DFT results

Co2NiRuSi8 [P4/mmm, no. 123] by RPBE => mean atomic volume 13.8 Å³ per atom
LiRb2S4V [Fddd, no. 70] by PET-OMat-S (machine-learned potential) => mean atomic volume 29.2 Å³ per atom [lab value: volume 27.53 Å³/atom (diffraction)]
GeO12Si2Sn3 [P2, no. 3], external pressure of 2.5 GPa by PBE => lowest zone-centre optic mode frequency (negative when imaginary) 58.54 1/cm
C2Ge2HfSi3 [Pm, no. 6] by PBEsol => density of states N(E) averaged over approximately E_F ± 0.2 eV 0.150 states/eV per atom
SnGe6Si3 [Cm], -1.2% uniaxial strain along [100] by PBEsol => longest Ge bond length in the first coordination shell 2.606 Å, average lateral strain 0.219 %
cubic molybdenum monocarbide by PBEsol => mean atomic volume 10.2 Å³ per atom
BaPbO3 [Imma], -1.5% uniaxial strain along [100] by r²SCAN => total energy per atom referenced to zero strain 2.056 meV/atom, stress along the uniaxial loading direction (positive for tension) -2.551 GPa
MoS2Se2W [Pm, no. 6], biaxially strained by +1% in the (001) plane by HSE06 (remark: doubtful: the step to a band edge, which was taken from another method's bands, may not hold here) => calculated lowest direct band-gap energy E_dir 1.688 eV [lab value: MoS2Se2W (alloy, P63/mmc): optical gap 1.74 eV (nanostructure, UV-Vis absorbance)]
KNbO3 [Pm-3m], -0.8% uniaxial strain along [111] by rev-vdW-DF2 => total energy per atom referenced to zero strain 0.627 meV/atom, stress along the uniaxial loading direction (positive for tension) -1.929 GPa
TiSi2O6 [C2] by PBEsol => d_min(O–first shell) 1.626 Å, longest O bond length in the first coordination shell 1.807 Å
CaO6Ru2Sr [I-42m, no. 121], (001) plane strained biaxially by +2.4%, remaining dimensions unchanged by PBE => calculated electronic band gap 0.00 eV
AlAs6B5 [Amm2, no. 38] by GFN1-xTB (tight binding) => mean atomic volume 17.4 Å³ per atom
GePbSSe [Pmc21, no. 26], biaxially strained by -0.5% in the (010) plane by PBEsol => total energy per atom referenced to zero strain 0.310 meV/atom, average in-plane stress (tensile positive) -0.364 GPa
zirconium ditelluride (ZrTe2) [P-3m1, no. 164], external pressure of 2 GPa by PBE+D3(BJ) => lowest zone-centre optic mode frequency (negative when imaginary) 104.3 1/cm
C3GeSi2 [P63mc, no. 186], (11-20) plane strained biaxially by -2.4%, remaining dimensions unchanged by GFN1-xTB (tight binding) => reciprocal of the direction-averaged inverse hole effective mass 1.282 m0, total energy per atom referenced to zero strain 20.85 meV/atom, average in-plane stress (tensile positive) -12.59 GPa
Fe3MnPd2Pt2 [Pmmm, no. 47] by PBEsol => mean atomic volume 13.5 Å³ per atom
AlN5Sc3Y [Cm, no. 8] by PET-OMat-S (machine-learned potential) => G_Hill 123.7 GPa, E_VRH 302.8 GPa
BaYAs [I4/mmm], +2% biaxial strain in the (110) plane by AM05 => mean atomic volume 28.3 Å³ per atom
Cu3In2O6Sc [C2/m, no. 12], +0.5% axial strain in the [010] direction by PBEsol+U (remark: doubtful) => reciprocal of the direction-averaged inverse hole effective mass 2.732 m0
BiScSe2Te [R3m, no. 160] by optB88-vdW => lowest zone-centre optic mode frequency (negative when imaginary) 44.52 1/cm
F12LiNaP2 [R-3m, no. 166], at the lattice parameters of NaLiSb2F12 by HSE06@PBE => calculated electronic band gap 8.90 eV
SnPtSe4, sheet, -1.2% uniaxial strain in its plane, at right angles to a shortest lattice vector by LDA => calculated electronic band gap 0.74 eV
ordered Hf0.5Zr0.5S2 [P21/m, no. 11] by PBEsol => mean atomic volume 19.5 Å³ per atom
ordered W0.5Mo0.5Te2 [Pmma, no. 51] by rVV10 => G_Hill 27.61 GPa, E_VRH 67.45 GPa
tetragonal PbTiO3 [P4mm] by PBEsol => calculated electronic band gap 1.63 eV
titania (TiO2) [P42/nmc, no. 137] by PBEsol (remark: doubtful: the cell is unstable against strain in DFT) => elastic tensor component C11 299.4 GPa, elastic tensor component C12 331.1 GPa, elastic tensor component C13 67.60 GPa, elastic tensor component C33 193.9 GPa, elastic tensor component C44 -152.0 GPa
GaSe, sheet by HSE06@PBE => electron affinity 3.30 eV
ordered Ta0.5Nb0.5C [P-6m2, no. 187] by PET-MAD-S 1.6 (machine-learned potential) => lowest zone-centre optic mode frequency (negative when imaginary) 104.3 1/cm
NaSbTe2 [P3m1, no. 156] by BLYP => ΔH_f -0.46 eV atom⁻¹
LuO8Ta2Y [P2, no. 3] by PBEsol => mean atomic volume 11.8 Å³ per atom
TiMoRu3Co3 [P4mm] by r²SCAN => mean atomic volume 12.7 Å³ per atom
PtS2, sheet by PBE => electron affinity 4.59 eV